crystal, space group, system, method, remark, highest optical phonon frequency at Γ [cm-1], experiment
rhombohedral Bi2Se3, No. 166, -, r²SCAN+rVV10, without LO-TO splitting, 183, "highest zone-centre phonon = 178 cm⁻¹ (at 4 K, by Raman scattering, on a single crystal)"
hexagonal CrSi2, -, -2.4% [0001] uniaxial strain, PET-MAD-S 1.6 (machine-learned potential), without LO-TO splitting, 499, "CrSi2 (P6222): highest zone-centre phonon = 456 cm⁻¹ (the highest Raman-active mode, at 295 K, by Raman spectroscopy, on a single crystal)"